DFT results

formula	space group	system	functional	result	measured
Rb2Ti3O7	C2/m	-	r2SCAN	ε_inf 4.08; wavenumber of the softest optical phonon 46 cm^-1; highest zone-centre phonon wavenumber with the longitudinal-optical (LO) correction 933 cm^-1; width of the negative-permittivity region between 770 and 1250 cm⁻¹ 41 cm^-1	-
Zr4Sb3	I-43d	-	a learned potential, which relaxed it where DFT didn't	volume of the structure optimised with an ML potential alone 22.39 Å^3/atom; formation energy (MLIP relaxation, no DFT) -0.807 eV atom⁻¹; energy above hull after MLIP-only relaxation 43 meV per atom	-
Ba1 Pb3 Se4	Pm-3m	-	r²SCAN+rVV10	density 7.24 g/cc; E_compound − E_competing phases 23 meV per atom; cohesive energy of the solid 3.85 eV atom⁻¹	-
Sb1 Sr3 Te3 Y1	P4/mmm	gap: HSE06, wavelength: 589, thickness: 500	an independent-particle absorption spectrum with spin-orbit coupling (r²SCAN, with HSE06's shift)	calculated blueshift of the optical absorption onset from the electronic band gap, spin–orbit effects included 0.00 eV; refractive index n at 589 nm (with SOC) 3.12; SOC-included refractive-index anisotropy Δn at 589 nm 0.163	-
Al2 Ga1 Lu1	P4/mmm	-	r2SCAN	bulk resistivity at room temperature 9.3 uOhm cm	-
La1 Y1	P-6m2	-	r2SCAN	volume 35.6 Å^3/atom	-
NaScO2	Fddd	-	r2SCAN	E_form -3.09 eV atom⁻¹	-
Sr2Cu2HfS5	C2/m	-	r2SCAN	static k value 23.1	-
hexagonal BaH2	P6_3/mmc	-	HSE06+D3	net spin moment 0.00 μB/atom	-
chalcopyrite CuInS2	I-42d	-	HSE06	E_form -0.64 eV atom⁻¹	formation enthalpy -222 kJ/mol (give or take 0.034, from 902 to 1,110 K, by Knudsen-cell mass spectrometry)
ordered Sn0.5Ge0.5F2	P2_1	-	HSE06	calculated band gap 4.68 eV	-
C1 Nb1 Ti6	P-3m1	-	r2SCAN	net spin moment 0.00 μB/atom	-